Computed values

* pyrite-type PtP2 (Pa-3): optB88-vdW Poisson's ratio (Hill average) 0.214, longitudinal speed of sound in a polycrystal 6.081 km/s, transverse speed of sound in a polycrystal 3.668 km/s, elastic Debye temperature 477.7 K
* cubic Nb₆FeRh (Pm-3, cubic): BEEF-vdW Poisson's ratio (Hill average) 0.317, longitudinal speed of sound in a polycrystal 5.878 km/s, transverse speed of sound in a polycrystal 3.042 km/s, elastic Debye temperature 395.6 K
* Y6Sc2O (Fm-3m): r2SCAN Poisson's ratio (Hill average) 0.373
* hexagonal FeCo₄Pd (P6/mmm, hexagonal): PBEsol Poisson's ratio (Hill average) 0.333, longitudinal speed of sound in a polycrystal 5.838 km/s, transverse speed of sound in a polycrystal 2.920 km/s, elastic Debye temperature 432.4 K
* cubic YAl₁₂ (Fm-3m, cubic): r2SCAN Poisson's ratio (Hill average) 0.375
* cubic K₂ZrTaO₆ (Fm-3m, cubic): HSEsol Poisson's ratio (Hill average) 0.263, longitudinal speed of sound in a polycrystal 7.551 km/s, transverse speed of sound in a polycrystal 4.280 km/s, elastic Debye temperature 597.8 K
* half-Heusler ZrPtPb: PBEsol Poisson's ratio (Hill average) 0.313, longitudinal speed of sound in a polycrystal 4.149 km/s, transverse speed of sound in a polycrystal 2.163 km/s, elastic Debye temperature 256.8 K
* rock-salt YP (Fm-3m, cubic): r2SCAN Poisson's ratio (Hill average) 0.212, longitudinal speed of sound in a polycrystal 6.374 km/s, transverse speed of sound in a polycrystal 3.854 km/s, elastic Debye temperature 446.4 K
* cubic Cs₂PdH₆ (Fm-3m, cubic), with the lattice vectors of Rb₂PdH₆: PBEsol Poisson's ratio (Hill average) 0.410, longitudinal speed of sound in a polycrystal 2.743 km/s, transverse speed of sound in a polycrystal 1.072 km/s, elastic Debye temperature 141.4 K
* tetragonal ZrIr₃Ga₂ (P4/mmm, tetragonal), at p = 5 GPa: r2SCAN Poisson's ratio (Hill average) 0.328, longitudinal speed of sound in a polycrystal 5.083 km/s, transverse speed of sound in a polycrystal 2.571 km/s, elastic Debye temperature 350.0 K
* zinc-blende BeSe (F-43m, cubic): r2SCAN Poisson's ratio (Hill average) 0.215, longitudinal speed of sound in a polycrystal 6.054 km/s, transverse speed of sound in a polycrystal 3.647 km/s, elastic Debye temperature 464.8 K
* cubic VSn (P2₁3, cubic), with the lattice vectors of VGe: PBEsol Poisson's ratio (Hill average) 0.374, longitudinal speed of sound in a polycrystal 6.647 km/s, transverse speed of sound in a polycrystal 2.980 km/s, elastic Debye temperature 415.6 K
* cubic NaBaHgSb (F-43m, cubic): HSE06 Poisson's ratio (Hill average) 0.320, longitudinal speed of sound in a polycrystal 2.575 km/s, transverse speed of sound in a polycrystal 1.324 km/s, elastic Debye temperature 137.9 K
* cubic TaAgCu₄ (F-43m, cubic): r2SCAN Poisson's ratio (Hill average) 0.296, longitudinal speed of sound in a polycrystal 5.080 km/s, transverse speed of sound in a polycrystal 2.736 km/s, elastic Debye temperature 385.0 K
* cubic TiPtPb (F-43m, cubic): vdW-DF3-opt2 Poisson's ratio (Hill average) 0.350, longitudinal speed of sound in a polycrystal 3.961 km/s, transverse speed of sound in a polycrystal 1.902 km/s, elastic Debye temperature 231.8 K
* Cr3Si-type Mo₃Si: PBEsol Poisson's ratio (Hill average) 0.278, longitudinal speed of sound in a polycrystal 7.055 km/s, transverse speed of sound in a polycrystal 3.910 km/s, elastic Debye temperature 533.5 K [experimental value: Debye temperature 560 K (polycrystal, calorimetric, low-temperature specific heat)]
* TiV2Mn (Fm-3m): r2SCAN Poisson's ratio (Hill average) 0.401, longitudinal speed of sound in a polycrystal 6.160 km/s, transverse speed of sound in a polycrystal 2.506 km/s, elastic Debye temperature 359.1 K
* Zr2FeIr (P4/mmm): PBEsol Poisson's ratio (Hill average) 0.360, longitudinal speed of sound in a polycrystal 4.904 km/s, transverse speed of sound in a polycrystal 2.291 km/s, elastic Debye temperature 301.0 K
* cubic BaIn₃ (Pm-3m, cubic): WC Poisson's ratio (Hill average) 0.243, longitudinal speed of sound in a polycrystal 3.035 km/s, transverse speed of sound in a polycrystal 1.769 km/s, elastic Debye temperature 187.7 K
* L12 Cu₃Au: r2SCAN Poisson's ratio (Hill average) 0.350, longitudinal speed of sound in a polycrystal 4.347 km/s, transverse speed of sound in a polycrystal 2.087 km/s, elastic Debye temperature 296.7 K [experimental value: Debye temperature 284 K]
* cubic Zr₃Mo₅ (Im-3m, cubic): PBEsol Poisson's ratio (Hill average) 0.409, longitudinal speed of sound in a polycrystal 5.102 km/s, transverse speed of sound in a polycrystal 2.000 km/s, elastic Debye temperature 261.6 K
* SrCu3Sn4O12 (Im-3): r2SCAN Poisson's ratio (Hill average) 0.288, longitudinal speed of sound in a polycrystal 6.909 km/s, transverse speed of sound in a polycrystal 3.767 km/s, elastic Debye temperature 555.0 K
* cubic BaNbO₃ (Pm-3m, cubic), at p = 12 GPa: r2SCAN Poisson's ratio (Hill average) 0.288, longitudinal speed of sound in a polycrystal 7.437 km/s, transverse speed of sound in a polycrystal 4.055 km/s, elastic Debye temperature 572.5 K
* cubic TiRhCoZn (F-43m, cubic): HSE06 Poisson's ratio (Hill average) 0.271, longitudinal speed of sound in a polycrystal 6.311 km/s, transverse speed of sound in a polycrystal 3.536 km/s, elastic Debye temperature 499.7 K
* CaInCl6 (Fm-3m): LDA Poisson's ratio (Hill average) 0.385
* cubic ZrAu₃S₄ (P-43m, cubic): PBEsol Poisson's ratio (Hill average) 0.295, longitudinal speed of sound in a polycrystal 2.760 km/s, transverse speed of sound in a polycrystal 1.488 km/s, elastic Debye temperature 168.6 K
* cubic NbAu₂ (Fd-3m, cubic): PBEsol Poisson's ratio (Hill average) 0.413, longitudinal speed of sound in a polycrystal 3.944 km/s, transverse speed of sound in a polycrystal 1.518 km/s, elastic Debye temperature 196.9 K
* γ-CuI: GFN1-xTB (tight binding) Poisson's ratio (Hill average) 0.356, longitudinal speed of sound in a polycrystal 3.773 km/s, transverse speed of sound in a polycrystal 1.786 km/s, elastic Debye temperature 193.2 K [experimental value: longitudinal speed of sound 2.797 km/s (zincblende, single crystal, 300 K, Hill average of single-crystal constants, ultrasonic pulse), Debye temperature 181 K (zincblende)]
* Cd3SbI3 (Pm-3m): PBEsol Poisson's ratio (Hill average) 0.323, longitudinal speed of sound in a polycrystal 3.142 km/s, transverse speed of sound in a polycrystal 1.606 km/s, elastic Debye temperature 170.1 K
* cubic La₆C₂SnSb (Fm-3m, cubic): WC Poisson's ratio (Hill average) 0.242, longitudinal speed of sound in a polycrystal 4.369 km/s, transverse speed of sound in a polycrystal 2.550 km/s, elastic Debye temperature 279.0 K
* ceria (CeO₂): rVV10+U Poisson's ratio (Hill average) 0.320, longitudinal speed of sound in a polycrystal 6.410 km/s, transverse speed of sound in a polycrystal 3.298 km/s, elastic Debye temperature 457.4 K [experimental value: Poisson's ratio 0.3 (fluorite), longitudinal speed of sound 6.357 km/s (cubic fluorite, ceramic, ultrasonic time of flight in Paris-Edinburgh press), transverse speed of sound 3.39 km/s (cubic fluorite, ceramic, ultrasonic time of flight in Paris-Edinburgh press), Debye temperature 455 K (polycrystal, calorimetric, T^3 term of the heat capacity below 10 K)]
* BaAlO3 (Pm-3m): PBEsol Poisson's ratio (Hill average) 0.311, longitudinal speed of sound in a polycrystal 6.343 km/s, transverse speed of sound in a polycrystal 3.321 km/s, elastic Debye temperature 484.5 K